Simulation summary

Task: estimate the PET-OMat-S (machine-learned potential) result for SnSiGe2 [P31m] (+3% biaxial strain in the (0001) plane).
Answer: average volume per atom 27.3 Å3/atom

Task: estimate the DFT (PBEsol) result for Lu6ZnInC2 [P4/mmm].
Answer: average volume per atom 20.8 Å3/atom

Task: estimate the rev-vdW-DF2 result for AlB₂N₃ [Cmcm, No. 63] (8 GPa).
Answer: average volume per atom 9.1 Å3/atom

Q: What does rigid-ion Morse (force field) give for high-temperature clinoenstatite (magnesium metasilicate) (biaxial ε∥ = -1.5%, (001) plane)?
A: The average volume per atom is 10.8 Å3/atom.
In the lab, unstrained MgSiO3 (Pbca) shows a volume of 10.39 Å³/atom (diffraction).